Simulation summary

GaCo<sub>4</sub>Fe<sub>8</sub>Ge<sub>3</sub> (space group No. 215) by r2SCAN-L → electronic density of states near the Fermi level (within about 0.4 eV) 0.676 states/eV per atom, spin polarization near E<sub>F</sub> -17.80 %, highest spin moment of any atom 2.652 μ_B
Sc2SeTe2 (space group R3m), +2.4% biaxial strain in the (0001) plane, other dimensions held by r2SCAN+rVV10 → average nearest-neighbor distance ⟨d<sub>NN</sub>⟩ 2.835 Å, shortest center-to-vertex distance in the Se coordination polyhedron 2.655 Å, distance from selenium to the furthest atom in its first coordination sphere 2.921 Å
ordered Sr<sub>0.5</sub>Ca<sub>0.5</sub>O (space group No. 166), biaxially strained by +1% in the (0001) plane by DFT-HSE06 → lattice constant a 3.561 Å, c lattice constant 17.22 Å, mass per unit volume 4.208 g/cm3, average nearest-neighbor distance ⟨d<sub>NN</sub>⟩ 2.485 Å, shortest center-to-vertex distance in the Sr coordination polyhedron 2.552 Å, distance from strontium to the furthest atom in its first coordination sphere 2.552 Å
ScMnGe (space group Pnma) by HISS (remark: not the ground state) → average volume per atom 18.3 Å³/atom
niobium(V) oxide (space group No. 12) by rSCAN (remark: doubtful: a label or description may not fit the structure that was computed) → harmonic average of the effective mass of holes over crystal directions 1.224 m₀
AlAg<sub>6</sub>Ti (space group No. 25) by EAM (force field) → lowest ω<sub>opt</sub>(Γ) (< 0 if imaginary) 67.05 cm-1
AuLuOS (space group No. 67) by SevenNet-0 (machine-learned potential) → ΔE<sub>f</sub> -1.93 eV/atom
Ni<sub>3</sub>Co<sub>2</sub>Fe<sub>3</sub>Mn<sub>2</sub> (space group No. 123) by DFT-PBEsol → electronic density of states near the Fermi level (within about 0.2 eV) 1.027 states/eV per atom, spin polarization near E<sub>F</sub> 14.13 %, highest spin moment of any atom 2.380 μ_B
Al<sub>3</sub>NiFe<sub>2</sub> (space group No. 123) by DFT-PBEsol → electronic density of states near the Fermi level (within about 0.2 eV) 0.788 states/eV per atom, spin polarization near E<sub>F</sub> -54.57 %, highest spin moment of any atom 0.465 μ_B
Au<sub>3</sub>InO<sub>6</sub> (space group No. 2) by DFT-PBEsol (remark: doubtful: it relaxed to a cell whose proportions differ from the given one's by over 8%) → B<sub>0</sub> 110 GPa
ordered Sn<sub>0.375</sub>Ge<sub>0.25</sub>Si<sub>0.375</sub> (space group No. 156), under 1 GPa by DFT-HSE06 → electronic density of states near the Fermi level (within about 0.2 eV) 0.114 states/eV per atom
Xe (space group P63/mmc), at 3 GPa by HSE06+D3 → lattice constant a 4.006 Å, c lattice constant 6.542 Å, mass per unit volume 4.796 g/cm3, average nearest-neighbor distance ⟨d<sub>NN</sub>⟩ 4.006 Å, shortest center-to-vertex distance in the Xe coordination polyhedron 4.006 Å, distance from xenon to the furthest atom in its first coordination sphere 4.006 Å; vs experimental value: Xe (P63/mmc): a = 4.34 Å (film, 26 K); Xe (fcc, Fm-3m) at ambient pressure: density = 3.78 g/cm³
Mg2IrO4 (space group P2/m) by DFT-r2SCAN → average volume per atom 10.5 Å³/atom
CaFe2C2 (space group I4/mmm) by DFT-r2SCAN → lattice constant a 3.464 Å, c lattice constant 9.803 Å, mass per unit volume 4.963 g/cm3, average nearest-neighbor distance ⟨d<sub>NN</sub>⟩ 2.112 Å, shortest center-to-vertex distance in the Ca coordination polyhedron 2.967 Å, distance from calcium to the furthest atom in its first coordination sphere 3.464 Å
InCuSb (space group F-43m) by SevenNet-0 (machine-learned potential) → ΔE<sub>f</sub> 0.03 eV/atom
SnMnAg<sub>2</sub>S<sub>4</sub> (space group No. 82) by DFT-PBEsol → ΔE<sub>f</sub> -0.33 eV/atom
Co<sub>3</sub>PdPt<sub>2</sub> (space group No. 156) by DFT (LDA) → total magnetic moment per atom 1.03 μB/atom
MoNb<sub>2</sub>O<sub>8</sub> (space group No. 12) by DFT-PBEsol → average volume per atom 13.7 Å³/atom
LuKTe<sub>2</sub> (space group No. 166) by DFT-HSE06 → calculated band gap 1.95 eV
ordered MoS<sub>0.5</sub>Se<sub>1.5</sub> (space group No. 8) by HLE16 → calculated band gap 0.98 eV
C<sub>6</sub>H<sub>4</sub>BCl<sub>3</sub>N<sub>2</sub>Se (space group No. 12), under 1.5 GPa by HISS → calculated band gap 2.30 eV
Ni<sub>5</sub>RuSi<sub>6</sub> (space group No. 25) by DFT-r2SCAN → average volume per atom 11.6 Å³/atom
TaYN<sub>2</sub>O (space group No. 99) by WC (remark: doubtful: it relaxed to a cell whose proportions differ from the given one's by over 8%) → harmonic average of the effective mass of holes over crystal directions 0.402 m₀
bismuth monotelluride (space group No. 123) by DFT-r2SCAN → mass per unit volume 8.306 g/cm3, average nearest-neighbor distance ⟨d<sub>NN</sub>⟩ 3.226 Å, lattice constant a 4.563 Å, c lattice constant 3.232 Å, minimum distance from Bi to any other atom 3.226 Å; vs experimental value: BiTe (tsumoite, P-3m1): density = 8.23 g/cm³